Simulation summary

HISS gives Fe$_{2}$Ir(1 0 0) (C2/m) (16.7 Å thick film) a DOS within ~0.2 eV of E$_{F}$ of 0.281 states/eV per atom, a spin polarization near the Fermi level of -17.67 % and a largest local magnetic moment (spin contribution) of 3.385 Bohr magnetons. r2SCAN predicts that Sr$_{2}$MnGaO$_{5}$ (Ima2) has a length of lattice vector a of 15.95 Å, a lattice parameter b of 5.576 Å and a unit-cell parameter c of 5.407 Å. Experiment gives it a = 16.124, b = 5.563, c = 5.403 Å (diffraction, on the paper's own axes). TASK predicts that a zinc-on-lithium substitution in LiBa$_{2}$CuP$_{2}$ (P$\bar{6}$m2) (1 in every 4 substituted) (remark: doubtful: the moment doesn't fit the electron count, so bands are partly filled on this k-mesh) has a net spin magnetic moment per cell of 0.890 Bohr magnetons and a largest local magnetic moment (spin contribution) of 0.087 Bohr magnetons. HSE06 predicts that a silver-on-magnesium substitution (site 1 of 3) in Mg$_{3}$SeTe$_{2}$ (Cc) (1 in every 18 substituted) has a theoretical width of the largest electronic gap close to E$_{F}$ of 2.312 eV, a theoretical occupied-unoccupied gap of 0.497 eV, a net spin magnetic moment per cell of 1 Bohr magnetons and a largest local magnetic moment (spin contribution) of 0.255 Bohr magnetons. MACE-MPA-0 (machine-learned potential) gives Fe$_{2}$Ni$_{5}$ (C2/c) a G$_{VRH}$ of 86.28 GPa, an E$_{VRH}$ of 225.2 GPa, a Poisson's ratio (Voigt–Reuss–Hill average) of 0.305, an aggregate compressional wave velocity V$_{P}$ of 5.984 km/s, a transverse acoustic velocity v$_{T}$ in polycrystalline form of 3.171 km/s and a Debye temperature Θ$_{D}$ from the average sound velocity of 471.6 K. PBEsol predicts that SrYCuSTe2 (Cmcm) has a median optical transition energy E$_{med}$ of 3.756 eV. HISS gives a carbon-on-nitrogen substitution in Ca$_{8}$PN$_{4}$ (F$\bar{4}$3m) (doped with 6.25% carbon) (remark: doubtful: the average over energy may be far from the value at the Fermi level itself, and can even change the other way) a DOS within ~0.4 eV of E$_{F}$ of 0.201 states/eV per atom. HISS gives the (100) surface of Zr2ZnAl (I4/mmm) (6.4 Å film) (remark: doubtful: it includes the strain energy of another functional's geometry) a surface energy of 1.74 J/m2. PBEsol gives Zr$_{6}$ON$_{3}$ (R3) a DOS within ~0.4 eV of E$_{F}$ of 0.431 states/eV per atom and an enthalpy of mixing ΔH$_{mix}$ from the R$\bar{3}$c end members Zr$_{3}$O$_{2}$ and Zr$_{3}$N$_{2}$ of -15.26 meV/atom. optB86b-vdW gives Cu3Au-type Ni$_{3}$In a DOS within ~0.4 eV of E$_{F}$ of 1.120 states/eV per atom and a largest local magnetic moment (spin contribution) of 0.248 Bohr magnetons. HSE06 gives CoPdSb$_{2}$ (P$\bar{3}$m1) an average volume per atom of 18.1 Å^3/atom. TM predicts that LiSb$_{3}$O$_{4}$Cl$_{2}$(1 1 0) (Amm2) (7.5 Å thick film) (remark: doubtful: it includes the strain energy of another functional's geometry) has a surface energy of 0.53 J/m2. OFR2 gives MoN (P63/mmc) (remark: doubtful: the average over energy may be far from the value at the Fermi level itself, and can even change the other way) a DOS within ~0.4 eV of E$_{F}$ of 0.408 states/eV per atom. r²SCAN+rVV10 predicts that an isolated sheet of Mo$_{2}$SeTe$_{3}$ (Cm) (1-layer-thick film) has an enthalpy of formation of -0.33 eV per atom. rVV10 gives VTe2H (R3m) an average volume per atom of 19.4 Å^3/atom. r2SCAN gives Ag$_{5}$Cu(0 1 0) (Amm2) (8.4 Å thick film) an average distance from each atom to its closest neighbor of 2.674 Å, a distance between the top and bottom atomic planes of the slab of 7.268 Å and a smallest interatomic separation of 2.427 Å. r²SCAN+D3(BJ)-ATM predicts that orthorhombic AgGaS$_{2}$(0 1 0) (7.9 Å thick film) has an E$_{vac}$ − E$_{VBM}$ of 6.18 eV. PBEsol predicts that Mn$_{2}$Fe$_{3}$Al$_{3}$ (Immm) (remark: without LO-TO splitting) has a highest optical phonon frequency at Γ of 433 cm^-1. HSE06 gives BaCa$_{2}$Zn$_{11}$ (Immm) an enthalpy of formation of -0.21 eV per atom. BEEF-vdW gives Sc$_{2}$PdCu$_{2}$(1 0 1) (P4/mbm) (12.3 Å thick film) a DOS within ~0.2 eV of E$_{F}$ of 0.846 states/eV per atom. r2SCAN gives a Zn dopant on a Be site (Zn_Be) in tetragonal BeAg2SnSe4 (I-42m, tetragonal) (1 in 4) a length of lattice vector a of 5.601 Å, a unit-cell parameter c of 12.70 Å, an average bond length at the dopant site (4 nearest neighbors) of 2.455 Å and an atomic volume change ΔΩ/Ω$_{0}$ of 1.761 %. r²SCAN+SOC predicts that Cu$_{3}$AsTe$_{4}$ (Pmn2$_{1}$) has a DOS within ~0.4 eV of E$_{F}$ of 0.383 states/eV per atom. PBEsol gives a (10-10) film of Ca3MnGa3Ge2 (about 12 Å thick (on the ordered crystal's own axes), with Sr for the outermost Ca) an average distance from each atom to its closest neighbor of 2.767 Å, a vertical distance between the top and bottom atoms of 11.44 Å and a distance from a substituted site to the nearest host atom in the film of 3.020 Å. PBEsol+SOC gives L12 UAl$_{3}$(1 1 1) (4.9 Å thick film) (remark: not the ground state) a DOS within ~0.2 eV of E$_{F}$ of 1.790 states/eV per atom, a largest local magnetic moment (spin contribution) of 1.816 Bohr magnetons and a largest orbital moment magnitude on any atom of 1.910 Bohr magnetons.